First-principles data

When C3H7PO2 (space group P-1) (4 GPa) is calculated with HSE06+D3, the volume is 8 Å³/atom. We ran r²SCAN on Pb2SnSiP4 (space group I-4) and found that its volume is 25 Å³/atom. When Zr4TaN4 (space group I4/m) is calculated with r²SCAN, the volume is 13 Å³/atom. When beta-trigermanium tetranitride (space group P6_3/m) ((11-20) biaxial strain, ε = +2%) is calculated with r²SCAN, the volume is 13 Å³/atom. We ran r²SCAN on manganese tetraboride (space group Immm) and found that its volume is 7 Å³/atom. When MnB4 (C2/m) is measured, the volume is 7.33 Å³/atom (diffraction). We ran r2SCAN+D3(BJ) on Re2S3Se (space group R3m) and found that its volume is 19 Å³/atom. When IrCo3Ag (space group R3m) is calculated with SevenNet-l3i5 (machine-learned potential), the volume is 13 Å³/atom. When La4SnPTe2 (space group P2/m) is calculated with r²SCAN, the volume is 33 Å³/atom. We ran r²SCAN on CuAl4MnSe8 (space group R3m) and found that its volume is 21 Å³/atom. When Ba2InP2 (space group Cmc2_1) ((001) biaxial strain, ε = +1%) is calculated with PBEsol, the volume is 31 Å³/atom. When HgSnBi2 (space group Fm-3m) is calculated with r²SCAN, the volume is 29 Å³/atom. When GeTi2C2Sn (space group I-4m2) is calculated with PET-OMat-S (machine-learned potential), the volume is 17 Å³/atom. We ran PET-MAD-S 1.6+D3(BJ) (machine-learned potential) on C16H8N2 (space group P-1) (1 GPa) and found that its volume is 10 Å³/atom. Experiment gives C16H8N2 (P-1) at ambient pressure a volume of 10.40 Å³/atom (293 K, diffraction). We ran PBEsol on Ag6AsPO8 (space group R3) ((10-10) biaxial strain, ε = -3%) (remark: doubtful: the cell isn't fully relaxed) and found that its volume is 14 Å³/atom. We ran sX-LDA on Cs2NpBr6 (space group Fm-3m) and found that its volume is 35 Å³/atom. When C3H6N8 (space group P-1) (1.5 GPa) is calculated with r2SCAN+D3(BJ), the volume is 8 Å³/atom. Experimentally, C3H6N8 (P-1) at ambient pressure has a volume of 8.57 Å³/atom (150 K, diffraction).